Calculated properties

With GW (G₀W₀@PBEsol), we obtain for B2PAs in R3m (+2.4% biaxial strain in the (10-10) plane, other dimensions held) a computed smallest direct gap of 3.380 eV.

With HSE06@PBE, we obtain for ordered HfMo0.5W0.5O5 in No. 6 ((001) in-plane biaxial strain of +1%, no out-of-plane cell relaxation) a computed smallest direct gap of 2.816 eV.

Calculations on CaPb3Ge2O8 in No. 5 (-0.5% [010] uniaxial strain) with HSE06 yield a computed smallest direct gap of 4.115 eV, a hole eff. mass (directional harmonic avg.) of 1.511 m_0, an energy difference ΔE with respect to the unstrained lattice of 0.116 meV atom⁻¹ and a σ_uniaxial (tensile > 0) of -0.483 GPa.

Calculations on Ag3TlGa2S6 in No. 82 (lattice parameters set to Ag3TlGa2Se6 values) with HSEsol yield a computed smallest direct gap of 1.191 eV.

With HSE06, we obtain for ordered Sc0.8Al0.2N in No. 87 a computed smallest direct gap of 2.264 eV.

With HSE06, we obtain for BaSbO3 in No. 12 (+1.5% [001] uniaxial strain) a computed smallest direct gap of 2.703 eV, an energy difference ΔE with respect to the unstrained lattice of 1.708 meV atom⁻¹ and a σ_uniaxial (tensile > 0) of 2.536 GPa. In the lab, unstrained BaSbO3 (breathing-distorted cubic perovskite, Fm-3m) shows a smallest direct gap of 2.54 eV (powder, 300 K, diffuse reflectance spectroscopy).

With HSE06+D3, we obtain for La2SnBr2 in No. 166 ((0001) in-plane biaxial strain of +2%, no out-of-plane cell relaxation) a computed smallest direct gap of 1.008 eV, an energy difference ΔE with respect to the unstrained lattice of 6.416 meV atom⁻¹ and an avg. in-plane stress (+ = tension) of 1.416 GPa.

Calculations on SnPtS4 in No. 115 (+3% [001] uniaxial strain) with HSE06 yield a computed smallest direct gap of 2.474 eV, an energy difference ΔE with respect to the unstrained lattice of 4.063 meV atom⁻¹ and a σ_uniaxial (tensile > 0) of 1.884 GPa.